Computed values

crystal  symmetry  case  theory  remark  highest zone-center phonon [cm⁻¹]  measured
orthorhombic TlK2Cl3  Immm, orthorhombic  +1.5% biaxial (100) strain at constant perpendicular cell length  LDA  without LO-TO splitting  157  -
monoclinic K2Te5  C2/m, monoclinic  -  r²SCAN  without LO-TO splitting  165  -
tetragonal XeCl2  I4/mmm, tetragonal  -  SevenNet-0+D3(BJ) (machine-learned potential)  doubtful: it relaxed to a cell whose proportions differ from the given one's by over 8%; without LO-TO splitting  532  -
Ta3AlC2  P63/mmc  +1% uniaxial strain along [0001]  r²SCAN  without LO-TO splitting  693  -
tetragonal Al3Ir2Rh  P4/mmm, tetragonal  -  GGA-PBEsol  without LO-TO splitting  428  -
zincblende CdTe  F-43m, cubic  -  GGA-PBEsol  without LO-TO splitting  141  highest zone-centre phonon 141 cm⁻¹ (Raman scattering)
rhombohedral ZnCd2BeS4  R3m, rhombohedral  -  PET-OMAD-S+D3(BJ) (machine-learned potential)  without LO-TO splitting  617  -
cubic Cu2LaMg  Fm-3m, cubic  -  SevenNet-l3i5 (machine-learned potential)  without LO-TO splitting  180  -
trigonal Ga3AlN2As2  P3m1, trigonal  -  r²SCAN  without LO-TO splitting  637  -
MnPt5  Cmmm  -1% biaxial strain in the (010) plane  r²SCAN  without LO-TO splitting  216  -
rhombohedral Zn2BeMgTe4  R3m, rhombohedral  ε_biax = -2.4% in the (10-10) plane  HSE  without LO-TO splitting  493  -
rhombohedral La2Se3  R-3c, rhombohedral  -  GGA-PBEsol  without LO-TO splitting  176  -
rhombohedral BAl3Sb4  R3m, rhombohedral  at 0.5 gigapascals  GGA-PBEsol  without LO-TO splitting  547  -
tetragonal Hg4ZnSe5  I-4m2, tetragonal  -  r²SCAN  without LO-TO splitting  197  -
SrNiTeO6  P312  -  SevenNet-0+D3(BJ) (machine-learned potential)  without LO-TO splitting  632  -
trigonal Zn8SeTe7  P3m1, trigonal  -3% biaxial (10-10) strain at constant perpendicular cell length  GGA-PBEsol  without LO-TO splitting  241  -
rhombohedral SnNa2TeO6  R3, rhombohedral  uniaxially strained by +2% along [0001]  r2SCAN+D3(BJ)-ATM  without LO-TO splitting  679  -
tetragonal AuRhNb  I4mm, tetragonal  -  PET-OMat-S (machine-learned potential)  without LO-TO splitting  189  -
tetragonal NiRhCaSi2  I-4m2, tetragonal  uniaxially strained by -1.2% along [110]  GGA-PBEsol  without LO-TO splitting  396  -
Ni5Sn  Cmmm  -  MACE-MPA-0 (machine-learned potential)  without LO-TO splitting  245  -
Au3BiS4  I-42m  -  HSE  without LO-TO splitting  261  -
orthorhombic Na5H4Cl  Immm, orthorhombic  -  r²SCAN  without LO-TO splitting  865  -
monoclinic NiP2  P21/c, monoclinic  -  r²SCAN  without LO-TO splitting  502  -
tetragonal Mg2NF  I41/amd, tetragonal  at 20 gigapascals  GGA-PBEsol  without LO-TO splitting  695  -